| Compound | Symmetry | System | Theory | Atomic volume [Å³/atom] | expt. |
|---|---|---|---|---|---|
| PtGe | P213 | - | LDA | 15.7 | PtGe (Pnma): volume 16.14 Å³/atom (diffraction) |
| Sc2InGaN4 | P3m1 | P3m1 order with 10% unlike pairs | PET-OMat-S (machine-learned potential) | 14.3 | - |